Calculated properties

When TaNbSe8 (P422) is calculated with DFT (PBEsol), the electronic density of states near the Fermi level (within about 0.2 eV) is 0.258 states/eV per atom.
When sodium chromium disulfide (P-3m1, No. 164) is calculated with HSEsol, the net magnetic moment μ is 0.75 μB per atom.
Measurements on SnO (P4/nmm) find a bulk modulus of 35 GPa (powder, energy-dispersive X-ray diffraction under pressure). We ran DFT-LDA on α-stannous oxide (P4/nmm starting geometry) and found that its bulk modulus is 46 GPa.
When ordered NbS$_{0.75}$Se$_{1.25}$ (P3m1, No. 156) (ε$_{biax}$ = +3% in the (0001) plane) is calculated with PBE+D3(BJ), the out-of-plane strain ε$_{⊥}$ for the (0001) orientation is -1.335 %.
As measured, unstrained GaN (wurtzite, P63mc) has a band gap of 3.4 eV (optical). We ran r2SCAN meta-GGA on rock-salt gallium(III) nitride (under uniaxial strain of +1.6% in the [111] direction) and found that its theoretical smallest valence-to-conduction band gap at the same k-point is 3.106 eV.
As measured, LaB6 (Pm-3m) has a highest zone-centre phonon of 1234 cm⁻¹ (powder, Raman scattering). When lanthanum hexaboride (Pm-3m, No. 221) is calculated with r2SCAN meta-GGA (remark: without LO-TO splitting), the maximum zone-center phonon frequency (no LO-TO splitting) is 1266 cm^-1.
When the potassium scandium titanium oxide KScTi$_{2}$O$_{6}$ (Pmm2, No. 25) is calculated with DFT (PBE), the theoretical smallest valence-to-conduction band gap at the same k-point is 3.136 eV.
Experiment gives NiTi (P21/m) a volume of 13.64 Å³/atom (diffraction). When NiTi (P21/m) is calculated with MEAM (force field) (remark: doubtful: it relaxed to a cell whose proportions differ from the given one's by over 8%), the atomic volume is 14.0 A^3/atom.